Task: estimate the r2SCAN+rVV10 result for TiMo2Al9 [Fmmm].
Answer: atomic volume 15 Å^3/atom

Q: What does rSCAN give for Cr3MnAl2 [P4mm]?
A: The atomic volume is 12 Å^3/atom.

Q: What does r2SCAN give for MnGaSn [I4mm] (+0.5% biaxial strain in the (001) plane)?
A: The atomic volume is 19 Å^3/atom.

Task: estimate the rigid-ion Morse (force field) result for NiCoO2 [R-3m] ((0001) biaxial strain, ε = +1.2%).
Answer: atomic volume 14 Å^3/atom

Q: What does MS-PBEl give for zinc-blende BeS [F-43m]?
A: The atomic volume is 15 Å^3/atom.

Q: What does r2SCAN give for RbKCdTe2 [I-4m2]?
A: The atomic volume is 40 Å^3/atom.

Q: What does MACE-MPA-0 (machine-learned potential) give for Ba4Ga4Al3Si [I-42m]?
A: The atomic volume is 28 Å^3/atom.

Task: estimate the PET-OMat-S (machine-learned potential) result for niobium diphosphide [C2/m] (+1.2% [010] uniaxial strain).
Answer: atomic volume 16 Å^3/atom

Task: estimate the LDA result for In2Al2SbAs3 [P-4m2] (+0.75% [001] uniaxial strain).
Answer: atomic volume 26 Å^3/atom

Task: estimate the AM05 result for Mn3Pt [Pm-3m].
Answer: atomic volume 11 Å^3/atom

Task: estimate the WC result for ZrTi3Si4 [Cm] (-2% uniaxial strain along [100]).
Answer: atomic volume 15 Å^3/atom

Q: What does HSE06 give for Sc2PbSnO6 [R3] ((0001) biaxial strain, ε = +2%)?
A: The atomic volume is 13 Å^3/atom.

Q: What does PBEsol give for Mg2Cu3S4Te [R3m]?
A: The atomic volume is 20 Å^3/atom.

Task: estimate the r2SCAN+rVV10 result for RbKCl2F2 [Cmcm].
Answer: atomic volume 23 Å^3/atom

Q: What does r2SCAN+D3(BJ)-ATM give for LiScTe2 [P-3m1]?
A: The atomic volume is 25 Å^3/atom.

Task: estimate the PET-OMat-S (machine-learned potential) result for Mn3Pb [P63/mmc].
Answer: atomic volume 14 Å^3/atom

Task: estimate the r2SCAN-L result for Sr2TeH2 [I4/mmm].
Answer: atomic volume 22 Å^3/atom

Q: What does PBEsol give for In3AlP2As2 [R3m]?
A: The atomic volume is 25 Å^3/atom.

Task: estimate the rev-vdW-DF2 result for SnTe [Cmc21].
Answer: atomic volume 32 Å^3/atom
Experimentally, SnTe (Fm-3m) has a volume of 31.11 Å³/atom (diffraction).

Q: What does MS-PBEl give for Sr2MgZn [Cmmm]?
A: The atomic volume is 34 Å^3/atom.

Q: What does r2SCAN+rVV10 give for wolframite-type magnesium tungstate ((001) biaxial strain, ε = +1.6%)?
A: The atomic volume is 11 Å^3/atom.
Measurements on unstrained MgWO4 (P2/c) find a volume of 11.00 Å³/atom (diffraction).

Task: estimate the r2SCAN result for NaYIn2Cl6 [R3].
Answer: atomic volume 30 Å^3/atom

Q: What does HSE06+D3(BJ) give for tungsten thiotetrachloride [P-1]?
A: The atomic volume is 25 Å^3/atom.
As measured, it has a volume of 26.27 Å³/atom (diffraction).

Task: estimate the GFN1-xTB (tight binding) result for 2H-silicon (+1% [0001] uniaxial strain).
Answer: atomic volume 22 Å^3/atom
In experiments on unstrained Si (Fd-3m), the volume is 20.02 Å³/atom (298 K, diffraction).

Task: estimate the r2SCAN result for Cd2AlPO2 [Cmc2_1].
Answer: atomic volume 17 Å^3/atom

Q: What does PBEsol give for MnGa [P2_13] (5 GPa)?
A: The atomic volume is 12 Å^3/atom.

Task: estimate the PBEsol result for ordered Zn0.25Hg0.75Se [Amm2].
Answer: atomic volume 29 Å^3/atom

Task: estimate the BEEF-vdW result for BaYSe2F [P4/mmm] ((001) biaxial strain, ε = -3%).
Answer: atomic volume 27 Å^3/atom

Task: estimate the PBEsol result for Sr3CaN4H2 [P1].
Answer: atomic volume 17 Å^3/atom

Task: estimate the mBEEF result for Cr2Sn [I4/mmm].
Answer: atomic volume 14 Å^3/atom

Q: What does PBEsol give for RuAu [P4/nmm]?
A: The atomic volume is 15 Å^3/atom.

Q: What does GAM give for HfZrSn2S8 [I-4m2]?
A: The atomic volume is 24 Å^3/atom.